Simulation summary

## A15 V3Co
MACE-MPA-0 (machine-learned potential) results
mean atomic volume: 12.4 Å³/atom

## Pd2AgSb [Fm-3m]
r²SCAN+rVV10 results
mean atomic volume: 16.9 Å³/atom

## CaLuRh2 [P4/mmm]
OFR2 results
mean atomic volume: 18.8 Å³/atom

## CaLa2Ru [R-3m]
DFT-r2SCAN results
mean atomic volume: 36.1 Å³/atom

## Rb3LuBrCl5 [P1]
DFT-r2SCAN results
mean atomic volume: 35.1 Å³/atom

## A-type Y2O3 [P-3m1]
SevenNet-0 (machine-learned potential) results
mean atomic volume: 13.9 Å³/atom
experiment: Y2O3 (Ia-3): volume 14.87 Å³/atom (diffraction)

## K2Cd2OSe2 [C2/m]
DFT-HSE06 results
mean atomic volume: 25.9 Å³/atom

## LaNi2P2 [I4/mmm], at 2.5 GPa
MS0 results
mean atomic volume: 14.9 Å³/atom
experiment: LaNi2P2 (I4/mmm) at ambient pressure: volume 15.47 Å³/atom (diffraction)

## full-Heusler LiRh2Si
DFT-HSE06 results
mean atomic volume: 11.7 Å³/atom

## ZrRu2Si2 [I4/mmm]
DFT-PBEsol results
mean atomic volume: 15.3 Å³/atom

## In4Sb3P [Cm], -1% uniaxial strain along [001]
DFT-HSE06 results
mean atomic volume: 32.3 Å³/atom

## KMgCuS2 [P2/c], at 3 GPa
HISS results
mean atomic volume: 21.4 Å³/atom

## Sc3RhNi2 [P4/mmm]
DFT-PBEsol results
mean atomic volume: 15.6 Å³/atom

## 2H-NbS2, -2.4% biaxial strain in the (0001) plane
GFN1-xTB (tight binding) results
remark: doubtful: it relaxed to a cell whose proportions differ from the given one's by over 8%
mean atomic volume: 15.0 Å³/atom

## ZrPtSi [Pnma]
PET-OMAD-S (machine-learned potential) results
mean atomic volume: 16.0 Å³/atom
experiment: volume 16.17 Å³/atom (295 K, diffraction)

## PtSi [P4/nmm]
DFT (LDA) results
mean atomic volume: 14.2 Å³/atom
experiment: PtSi (Pnma): volume 14.95 Å³/atom (diffraction)